Crystal	Symmetry	System	Theory	Result	lab value
Cr3Ge	Pm-3n	+0.5% uniaxial strain along [111]	r2SCAN	cell parameter a 4.542 Å; mass per unit volume 8.101 g cm⁻³; avg. NN distance rNN 2.337 Å; distance from germanium to the closest atom in its first coordination shell 2.536 Å; distance from germanium to the furthest atom in its first coordination sphere 2.543 Å; average transverse strain -0.136 %	unstrained Cr3Ge (A15, Pm-3n): a = 4.632 Å; unstrained Cr3Ge (cubic, Pm-3n): density = 7.68 g/cm³ (theoretical)
tetragonal ZrGeO4	I41/amd	-	PBEsol	cell parameter a 6.707 Å; c lattice constant 6.265 Å; mass per unit volume 5.370 g cm⁻³; avg. NN distance rNN 1.813 Å	a = 6.694, c = 6.265 Å (powder, X-ray diffraction)
tetragonal Sc5Co4Pb	P4/mmm	-	PBEsol	cell parameter a 3.076 Å; c lattice constant 17.39 Å; mass per unit volume 6.739 g cm⁻³; avg. NN distance rNN 2.696 Å	-
monoclinic Fe3Ni	P2/m	-	PBEsol	cell parameter a 2.432 Å; unit-cell edge length b 3.989 Å; c lattice constant 4.658 Å; mass per unit volume 8.437 g cm⁻³; avg. NN distance rNN 2.428 Å; conventional unit-cell parameter β 99.87 degrees	-
monoclinic Sr2GaP2O8F2	P21/c	(001) biaxial strain, ε = +1.5%	r2SCAN	cell parameter a 8.271 Å; unit-cell edge length b 7.405 Å; c lattice constant 13.34 Å; mass per unit volume 4.018 g cm⁻³; avg. NN distance rNN 1.736 Å; distance from gallium to the closest atom in its first coordination shell 1.872 Å	-
tetragonal CoPtNi3Al5	I4mm	(001) biaxial strain, ε = +1.5%	r2SCAN	cell parameter a 4.088 Å; c lattice constant 29.31 Å; mass per unit volume 7.661 g cm⁻³; avg. NN distance rNN 2.480 Å; distance from aluminum to the closest atom in its first coordination shell 2.458 Å; distance from aluminum to the furthest atom in its first coordination sphere 2.891 Å	-
rhombohedral Sn3GeSe4	R3m	uniaxial strain ε = +0.5% along [0001]	r2SCAN	cell parameter a 8.391 Å; c lattice constant 10.68 Å; mass per unit volume 5.694 g cm⁻³; avg. NN distance rNN 2.727 Å; distance from germanium to the closest atom in its first coordination shell 2.613 Å; distance from germanium to the furthest atom in its first coordination sphere 2.613 Å	-
orthorhombic Cs4Ag2PAs	Amm2	(100) biaxial strain, ε = -0.8%	HSE06	cell parameter a 6.557 Å; unit-cell edge length b 11.02 Å; c lattice constant 8.072 Å; mass per unit volume 4.859 g cm⁻³; avg. NN distance rNN 3.089 Å; distance from cesium to the closest atom in its first coordination shell 3.700 Å	-